Calculated properties

full-Heusler Ga2IrLi by GGA-PBEsol (remark: without LO-TO splitting) => highest zone-center phonon frequency 384 cm-1
monoclinic AlGaSe3 (C2/m) by PET-OMat-S (machine-learned potential) => lowest optical phonon at the zone centre (negative if imaginary) -63.95 cm⁻¹
CrFeCl3Br3 (R3) by r²SCAN+rVV10 => largest spin moment on one atom 3.920 μB
monoclinic ordered NiGe0.5Si0.5 (P21/m) by optB88-vdW => density of states within about 0.2 eV of the Fermi level 0.264 states/eV per atom
monoclinic GeNi2PdSi4 (Pm) by RPBE => formation energy -0.1 eV/atom
FeBiCl (Pmn21) by SevenNet-l3i5 (machine-learned potential) => volume 22 Å³/atom
monoclinic O8Ti3W (C2/m), +2% (001) biaxial strain, out-of-plane dimension fixed by GGA-PBEsol (remark: doubtful: the run may have ended in a false, metastable or unconverged electronic or spin state) => spin polarisation near the Fermi level 13.91 %, largest spin moment on one atom 0.156 μB
K2ZnO2 (Immm) by GGA-PBEsol => lattice constant a 3.098 Å, lattice constant b 5.254 Å, lattice constant c 10.70 Å, density 3.347 g/cm³, mean distance to the nearest neighbour 2.261 Å; vs expt.: K2ZnO2 (Ibam): density = 3.36 g/cm³ (single crystal, directly measured, not X-ray)
CsCl-type CsI (Pm-3m) by GGA-PBE => mean electron effective mass 0.28 m_e; vs expt.: electron mass = 0.96 m_e (CsCl type, polaron mass)
hcp technetium (P63/mmc), under 5 GPa pressure by SCAN => density of states within about 0.2 eV of the Fermi level 0.935 states/eV per atom, mean Fermi velocity 5.555 10⁵ m/s
trigonal Au3RbSe2 (P-3m1) by GLLB-SC => hole mass (harmonic mean over directions) 0.482 m_e
monoclinic CuGaSSe (Cc), +1.5% biaxial strain parallel to (001) by GGA-PBE => lattice constant a 7.924 Å, lattice constant b 7.926 Å, lattice constant c 6.653 Å, density 4.809 g/cm³, mean distance to the nearest neighbour 2.353 Å, shortest distance from S to its first shell of neighbours 2.303 Å
monoclinic PtS4Ta (P2/m), under 1.5 GPa pressure by PBE+D3(BJ) => density of states within about 0.2 eV of the Fermi level 0.565 states/eV per atom
trigonal Ge2Lu2O5 (P-3m1), under 1.5 GPa pressure by GGA-PBE (remark: doubtful) => lattice constant c 12.90 Å, density 7.440 g/cm³, change in volume -6.280 %
monoclinic GeNi3Si2 (Pm), uniaxial [001] strain of +2% by LDA => calculated band gap 0.0 eV
tetragonal O6Pb2SnTi (P4mm) by GGA-PBEsol (remark: doubtful) => shear modulus (Hill average) 54.21 GPa, Young's modulus (Hill average) 141.7 GPa, elastic constant C44 39.04 GPa, Poisson's ratio (Hill average) 0.307, longitudinal speed of sound in a polycrystal 4.774 km/s, transverse speed of sound in a polycrystal 2.520 km/s
cubic barium zirconium oxide, Amm2 symmetry before relaxation by GGA-PBEsol => calculated smallest direct gap 3.328 eV; vs expt.: smallest direct gap = 4.86 eV (cubic perovskite, UV-visible transmittance)
EuScMn4P4 (P2/m) by SevenNet-0 (machine-learned potential) => shear modulus (Hill average) 49.90 GPa, Young's modulus (Hill average) 126.5 GPa, Poisson's ratio (Hill average) 0.268, longitudinal speed of sound in a polycrystal 5.299 km/s, transverse speed of sound in a polycrystal 2.984 km/s, elastic Debye temperature 392.1 K
trigonal Hg3S2Te (P3m1) by Stillinger-Weber (force field) => shear modulus (Hill average) 17.56 GPa, Young's modulus (Hill average) 47.69 GPa, elastic constant C11 77.14 GPa, elastic constant C12 43.34 GPa, elastic constant C13 43.02 GPa, elastic constant C33 90.27 GPa
monoclinic Cd3S5SeZn3 (Cm), +1% biaxial strain parallel to (001) by PBE0@PBE => calculated smallest direct gap 3.053 eV
trigonal Bi5PSe3Te3 (P3m1) by rVV10 (remark: without LO-TO splitting) => highest zone-center phonon frequency 236 cm-1
BaGeF6 (R-3m), +1.6% biaxial strain in the (0001) plane by GGA-PBE => energy relative to the unstrained cell 1.961 meV/atom, mean in-plane stress, positive in tension 1.334 GPa
tetragonal AgAl2Ti (P4/mmm) by GGA-PBE => formation energy -0.3 eV/atom
CdH2O2, two-dimensional crystal, in-plane strain: -1%, biaxial by GGA-PBEsol => height between the outermost atoms 4.162 Å, shortest distance from Cd to its first shell of neighbours 2.296 Å, longest distance from Cd to its first shell of neighbours 2.296 Å